rhombohedral ordered Ge$_{0.5}$Si$_{5.5}$C in R3m by PET-OMat-S (machine-learned potential) -> formation energy 0.25 eV per atom
AuGaPAs in R3m by DFT (LDA) -> formation energy 0.05 eV per atom
tetragonal NbO$_{6}$Pb$_{2}$Sn in P4/mmm by DFT-PBEsol -> formation energy -1.71 eV per atom
monoclinic ordered AlAs$_{0.625}$Sb$_{0.375}$ in Cm by DFT-r2SCAN (remark: doubtful: it includes the strain energy of another functional's geometry) -> formation energy -0.46 eV per atom
cubic Br$_{3}$PbRb in Pm$\bar{3}$m by revPBE+D3(BJ) -> formation energy -1.48 eV per atom
orthorhombic BiKO$_{6}$Zr$_{2}$ in Amm2 by SevenNet-l3i5 (machine-learned potential) -> formation energy -2.56 eV per atom
monoclinic AlCu$_{2}$Pt in P2/m by DFT-PBE -> formation energy -0.42 eV per atom
hexagonal HfN$_{3}$TiZr in P$\bar{6}$m2 by PET-OMAD-S (machine-learned potential) -> formation energy -1.87 eV per atom
Ca2YCP in P4/mmm by r2SCAN+rVV10 (remark: doubtful: it includes the strain energy of another functional's geometry) -> formation energy -0.58 eV per atom
HfTiN in Pm by DFT-PBEsol -> formation energy -1.42 eV per atom
rhombohedral LaLuO$_{6}$Sc$_{2}$ in R32 by MACE-MPA-0 (machine-learned potential) -> formation energy -3.62 eV per atom
ZrMoS4 in P2/m by rVV10 -> formation energy -1.12 eV per atom
monoclinic C$_{2}$Fe$_{14}$Ga$_{3}$Sm$_{2}$ in C2/m by DFT-PBE -> formation energy -0.12 eV per atom
monoclinic AlLu$_{3}$O$_{6}$ in Pm by DFT-PBE (remark: doubtful: it includes the strain energy of another functional's geometry) -> formation energy -3.04 eV per atom
hexagonal ordered Mg$_{0.5}$Zn$_{0.5}$O in P$\bar{6}$m2 by DFT-PBEsol -> formation energy -2.10 eV per atom
KScTi2O6 in Amm2 by DFT-PBEsol (remark: doubtful: it includes the strain energy of another functional's geometry) -> formation energy -2.98 eV per atom
cubic P$_{2}$Zn$_{3}$ in Pn$\bar{3}$m by DFT-PBE -> formation energy -0.02 eV per atom [observed: P2Zn3 (P42/nmc): formation enthalpy -173 kJ/mol, or -0.359 eV per atom (give or take 0.022, from black phosphorus, at 298 K, from electromotive forces of galvanic cells)]
trigonal ordered MoS$_{0.25}$Se$_{1.75}$ in P3m1 by PBE+D3(BJ) -> formation energy -0.72 eV per atom
C7Si in P3m1 by MACE-MPA-0+D3(BJ) (machine-learned potential) -> formation energy 0.32 eV per atom
NaBa6Sc in P-6m2 by PET-MAD-S 1.6 (machine-learned potential) -> formation energy 0.20 eV per atom
monoclinic GeHf$_{2}$N$_{4}$ in P2$_{1}$/m by DFT-PBEsol -> formation energy -1.20 eV per atom
tetragonal ordered Ga$_{0.75}$Al$_{0.25}$P$_{0.5}$As$_{0.5}$ in P$\bar{4}$m2 by SevenNet-l3i5 (machine-learned potential) -> formation energy -0.44 eV per atom
trigonal C$_{2}$SiZr in P3m1 by DFT-PBE (remark: doubtful: it includes the strain energy of another functional's geometry) -> formation energy -0.08 eV per atom
rhombohedral N$_{6}$Nb$_{5}$Zr in R32 by DFT (LDA) -> formation energy -1.66 eV per atom
Nb4CN3 in P-3m1 by DFT-PBE (remark: doubtful: it includes the strain energy of another functional's geometry) -> formation energy -1.07 eV per atom
trigonal Si$_{2}$Sn in P3m1 by MACE-MPA-0 (machine-learned potential) -> formation energy 0.14 eV per atom
trigonal ordered YIn$_{0.5}$Al$_{0.5}$N$_{2}$ in P3m1 by DFT (LDA) -> formation energy -1.43 eV per atom
Cu2GeHfO4 in P-3m1 by MACE-MPA-0 (machine-learned potential) -> formation energy -1.62 eV per atom
trigonal ordered Hg$_{0.5}$Cd$_{0.5}$S in P3m1 by PET-OMat-S (machine-learned potential) -> formation energy -0.38 eV per atom
orthorhombic AuPd in Imma by LAK (remark: doubtful: it includes the strain energy of another functional's geometry) -> formation energy -0.05 eV per atom
cubic ordered BaZr$_{0.5}$Hf$_{0.5}$O$_{3}$ in Fm$\bar{3}$m by MACE-MPA-0 (machine-learned potential) -> formation energy -3.45 eV per atom
Ba2SrSi6 in P-3m1 by DFT (LDA) (remark: doubtful: it includes the strain energy of another functional's geometry) -> formation energy -0.44 eV per atom